At the optB86b-vdW level, Ba2GaSe4 [P21/c] shows a volume per atom of 30.3 Å³ per atom. According to revTPSS, CaAl2Si2O7(OH)2·H2O [#63] has a volume per atom of 9.0 Å³ per atom. Experimentally, it has a volume of 8.89 Å³/atom (296 K, diffraction). According to LAK, Magnéli phase V5O9 [P-1] has a volume per atom of 10.3 Å³ per atom. Experiment gives it a volume of 10.09 Å³/atom (diffraction). At the revPBE level, pseudo-hollandite Cr5TlSe8 shows a volume per atom of 22.5 Å³ per atom. In the lab, it shows a volume of 20.76 Å³/atom (diffraction). At the revPBE level, Ti2Na2Sb2O [#139] shows a volume per atom of 21.3 Å³ per atom. As measured, it has a volume of 20.40 Å³/atom (diffraction). According to rVV10, AgGdGe [#189] has a volume per atom of 21.8 Å³ per atom. When it is measured, the volume is 20.92 Å³/atom (diffraction). At the revTPSS level, TbB4 [P4/mbm] shows a volume per atom of 10.0 Å³ per atom. As measured, TbB4 (P4/mbm) has a volume of 10.22 Å³/atom (diffraction). At the PBE level, Heusler FeCo2Si shows a volume per atom of 11.1 Å³ per atom. At the optB88-vdW level, hexagonal ReB2 [#194] shows a volume per atom of 9.2 Å³ per atom. As measured, it has a volume of 9.08 Å³/atom (diffraction). According to AM05, pyrite-type SiP2 [Pa-3] has a volume per atom of 15.3 Å³ per atom. Experimentally, it has a volume of 15.36 Å³/atom (diffraction). According to BLYP, Ca4GdO10B3 [#8] has a volume per atom of 13.2 Å³ per atom. Measurements on it find a volume of 12.49 Å³/atom (diffraction). At the B3LYP level, monazite-type EuPO4 shows a volume per atom of 12.2 Å³ per atom. Experimentally, it has a volume of 11.57 Å³/atom (diffraction). At the revPBE+D3 level, B2 AlSc [#221] shows a volume per atom of 18.1 Å³ per atom. According to HSEsol, epsilon-TeI4 has a volume per atom of 42.9 Å³ per atom. According to OFR2, luberoite (Pt5Se4) has a volume per atom of 18.5 Å³ per atom. When Pt5Se4 (P21/c) is measured, the volume is 18.35 Å³/atom (diffraction). According to r2SCAN0, cubic AlP has a volume per atom of 20.4 Å³ per atom. At the HSEsol level, In2EuAs2 [#194] shows a volume per atom of 27.1 Å³ per atom. Experimentally, it has a volume of 27.42 Å³/atom (90 K, diffraction). At the revPBE level, HgBa2S5 [#62] shows a volume per atom of 30.0 Å³ per atom. In the lab, HgBa2S5 (Pnma) shows a volume of 27.67 Å³/atom (293 K, diffraction). According to optB86b-vdW, cubic Rb2S has a volume per atom of 38.1 Å³ per atom. Measurements on Rb2S (Fm-3m) find a volume of 37.31 Å³/atom (diffraction). According to HSEsol, skutterudite Os4EuSb12 has a volume per atom of 23.2 Å³ per atom. At the rVV10 level, In2Na2GeS6 [#9] shows a volume per atom of 25.6 Å³ per atom. Measurements on In2Na2GeS6 (Cc) find a volume of 25.07 Å³/atom (293 K, diffraction). According to AM05, PtPb [P63/mmc] has a volume per atom of 21.9 Å³ per atom. Experimentally, it has a volume of 21.49 Å³/atom (diffraction). At the HSE06 level, magnetoplumbite (Fe12PbO19) shows a volume per atom of 10.8 Å³ per atom. Experiment gives Fe12PbO19 (P63/mmc) a volume of 10.44 Å³/atom (diffraction). At the vdW-DF3-opt2 level, ferroelectric TaLiO3 [#161] shows a volume per atom of 10.6 Å³ per atom. As measured, it has a volume of 10.57 Å³/atom (293 K, diffraction). According to rVV10, cubic WNa2O4 has a volume per atom of 13.7 Å³ per atom. Experiment gives it a volume of 13.59 Å³/atom (298 K, diffraction). According to B3LYP, B2 ZnCu has a volume per atom of 13.6 Å³ per atom. Experimentally, it has a volume of 12.77 Å³/atom (diffraction). According to LDA, potassium red bronze (Mo3KO9) has a volume per atom of 12.8 Å³ per atom. Experimentally, it has a volume of 13.59 Å³/atom (diffraction). At the r²SCAN level, carlinite (Tl2S) shows a volume per atom of 30.6 Å³ per atom. Measurements on Tl2S (R3) find a volume of 28.71 Å³/atom (diffraction). According to revPBE+D3, FeB-type YNi [Pnma] has a volume per atom of 19.3 Å³ per atom. Experiment gives YNi (Pnma) a volume of 20.34 Å³/atom (diffraction). At the LAK level, Hg2SO4 [#13] shows a volume per atom of 17.2 Å³ per atom. As measured, Hg2SO4 (P2/c) has a volume of 16.61 Å³/atom (diffraction). At the BLYP level, InAgCs2Cl6 double perovskite shows a volume per atom of 32.4 Å³ per atom. Experimentally, it has a volume of 28.68 Å³/atom (213 K, diffraction). According to SCAN, BiCsGeS4 [#14] has a volume per atom of 29.4 Å³ per atom. Experimentally, it has a volume of 28.72 Å³/atom (153 K, diffraction).